First-principles data

Sc7Sb3Te6 in P-31m was studied in r2SCAN+rVV10, where its volume equals 27.9 Å³/atom.
Within DFT-r2SCAN, Ca2SnSeI4 in Cmcm is found to have a volume of 41.4 Å³/atom.
Experiment gives Zr2Se (Pnnm) a volume of 19.91 Å³/atom (diffraction). Within DFT-r2SCAN, Zr2Se in Pnnm is found to have a volume of 20.3 Å³/atom.
Within DFT-r2SCAN, Cu2NiSi in I-4m2 is found to have a volume of 11.1 Å³/atom.
Within DFT-r2SCAN, Fe3Rh2Al in P4/mmm is found to have a volume of 12.8 Å³/atom.
NaCo4GeO10 in C2/m was studied in DFT-r2SCAN, where its volume equals 12.1 Å³/atom.
Within DFT-r2SCAN, MoFe17NiAs10 in P2 is found to have a volume of 14.2 Å³/atom.
Within DFT-r2SCAN, CsTa2S4 in Pmmn is found to have a volume of 24.6 Å³/atom.
Within r2SCAN+rVV10, KTbCl4 in P4/nbm is found to have a volume of 25.6 Å³/atom.
Within r2SCANh, RePTe in Pmn2_1 is found to have a volume of 18.6 Å³/atom.
Measurements on TeO2 (P41212) find a volume of 14.70 Å³/atom (diffraction). tellurium dioxide in P2_1/c was studied in DFT-r2SCAN, where its volume equals 15.9 Å³/atom.
Fe14Sn9Sb in Amm2 was studied in DFT-r2SCAN, where its volume equals 18.0 Å³/atom.
Within r2SCAN+rVV10, Ba2InO3Cl in P4/nmm is found to have a volume of 19.0 Å³/atom.
Within r2SCAN+U, LiAg3W2O8 in Pnnm is found to have a volume of 12.8 Å³/atom.
Within DFT-r2SCAN, Ti4Si6SeS in Amm2 is found to have a volume of 14.9 Å³/atom.
Within r2SCAN+rVV10, MoB6O12 in R-3 is found to have a volume of 10.3 Å³/atom.
Within DFT-r2SCAN, SnB2O4 in R-3 is found to have a volume of 14.1 Å³/atom.
Ba2CuInO3Te in P4/nmm was studied in DFT-HSE06, where its volume equals 19.6 Å³/atom.
Experiment gives AgUVO6 (P21/c) a volume of 14.01 Å³/atom (diffraction). AgUVO6 in P2_1/c was studied in r2SCAN+rVV10, where its volume equals 13.8 Å³/atom.
Within DFT-r2SCAN, Mn11RhSe12 in C2/m is found to have a volume of 19.5 Å³/atom.
Within DFT-r2SCAN, Sc6WN8 in Fmm2 is found to have a volume of 11.8 Å³/atom.
Within DFT-r2SCAN, ZnAu2SiSe4 in I-4 is found to have a volume of 23.7 Å³/atom.
Within DFT-r2SCAN, HoWO4Cl in P4/nmm is found to have a volume of 20.2 Å³/atom.
As measured, Bi2WO6 (Pca21) has a volume of 13.55 Å³/atom (diffraction). Within DFT-r2SCAN, bismuth tungstate in Aea2 is found to have a volume of 13.9 Å³/atom.